PET-OMat-S (machine-learned potential) predicts that monoclinic Ba2LuGaAu2Te6 [No. 12] has an energy of formation of -0.90 eV per atom.
HSE12s predicts that wurtzite BeO [P63mc] has a computed band gap of 10.05 eV. As measured, it has a band gap of 10.5 eV.
HSE gives La3Au3Bi4 [I-43d] (at 0.5 GPa) a lattice constant a of 10.33 Å, a density of 11.10 g/cm³, a mean distance to the nearest neighbour of 2.983 Å, a shortest distance from Au to its first shell of neighbours of 2.905 Å, a longest distance from Au to its first shell of neighbours of 3.164 Å and a change in volume of -0.639 %.
r²SCAN gives tetragonal Sc2OS2 [No. 129] a lattice constant a of 3.630 Å, a lattice constant c of 13.10 Å, a density of 3.270 g/cm³, a mean distance to the nearest neighbour of 2.292 Å, a shortest distance from S to its first shell of neighbours of 2.345 Å and a longest distance from S to its first shell of neighbours of 2.825 Å.
BEEF-vdW gives Mg2Al2S3Te2 [P-3m1] an elastic constant C13 of 4.77 GPa, an elastic constant C33 of 21.80 GPa, an elastic constant C44 of 5.49 GPa and a Poisson's ratio (Hill average) of 0.251.
r²SCAN+D3(BJ) predicts that TiNb3S4Se4 [P3m1] has an elastic constant C33 of 49.43 GPa, an elastic constant C44 of 8.71 GPa and a Poisson's ratio (Hill average) of 0.274.
MS2 predicts that monoclinic TiNbSi4 [No. 12] ((001) plane strained biaxially by +3%, remaining dimensions unchanged) has a computed band gap of 0.00 eV.
GGA-PBEsol predicts that tetragonal Mg2SiO4 [No. 122] (remark: doubtful) has a hole mass (harmonic mean over directions) of 3.185 m_e.
LDA (VWN) gives cubic NaAc2OsSe6 [No. 225] a computed band gap of 0.00 eV.
GGA-PBEsol predicts that trigonal Ge3Sn8C [No. 156] (-1.5% (0001) biaxial strain) has a volume of 27.9 Å³ per atom.
HSE gives orthorhombic Fe5Ni4Si3 [No. 44] a net moment of 1.33 μB per atom.
r²SCAN gives Cs2PbHgCl6 [Fm-3m] (-2.4% uniaxial strain along [111]) a hole mass (harmonic mean over directions) of 0.483 m_e, an energy relative to the unstrained cell of 1.381 meV/atom and a uniaxial stress, positive in tension of -0.522 GPa.
PET-OMat-S (machine-learned potential) gives Ni2BiSbAs2 [P21] a bulk modulus of 92 GPa.
r²SCAN+D3(BJ) predicts that InSeBr [P63mc] has an energy of formation of -0.93 eV per atom.
BEEF-vdW gives cubic TiCo [No. 221] (under uniaxial strain of -1.2% in the [111] direction) an orbital moment of the most magnetic element of 0.037 μB, an energy relative to the unstrained cell of 1.256 meV/atom and a uniaxial stress, positive in tension of -2.265 GPa.
GGA-PBEsol predicts that Cs2PF6 [Fm-3m] has a shear modulus (Hill average) of 6.07 GPa, a Young's modulus (Hill average) of 16.29 GPa, an elastic constant C11 of 25.11 GPa, an elastic constant C12 of 13.31 GPa, an elastic constant C44 of 6.18 GPa and a Poisson's ratio (Hill average) of 0.343.
HSE06+D3 gives MgGeO3 [P21/m] (-1.5% uniaxial strain along [010]) a computed smallest direct gap of 5.511 eV, a hole mass (harmonic mean over directions) of 2.864 m_e, an energy relative to the unstrained cell of 2.762 meV/atom and a uniaxial stress, positive in tension of -4.742 GPa. In the lab, unstrained MgGeO3 (Pbca) shows an optical gap of 5.68 eV (polycrystal, 295 K, diffuse reflectance).
r²SCAN gives tetragonal Sr2ZrTiN4 [No. 99] a volume of 15.8 Å³ per atom.
LDA predicts that orthorhombic Mo3B4 [No. 71] has a density of states within about 0.2 eV of the Fermi level of 0.446 states/eV per atom.
GGA-PBEsol predicts that trigonal Nb3Co2NiSi3 [No. 156] has a density of states within about 0.2 eV of the Fermi level of 0.482 states/eV per atom.
GGA-PBEsol gives rhombohedral InGa3N4 [No. 160] a volume of 12.4 Å³ per atom.
LDA predicts that SiCl2F3I [Cmce] (at 1 GPa) has a mean electron mass of 1.51 electron masses.
r²SCAN gives tetragonal NbNi2Al [No. 123] (lattice parameters set to NbPd2Al values) an elastic Debye temperature of 373.4 K. Experiment gives unstrained NbNi2Al (Heusler, Fm-3m) a Debye temperature of 280 K.
HSE06+D3(BJ) predicts that orthorhombic C14H9I [No. 62] (at p = 3 GPa) (remark: doubtful) has a hole mass (harmonic mean over directions) of 2.073 m_e.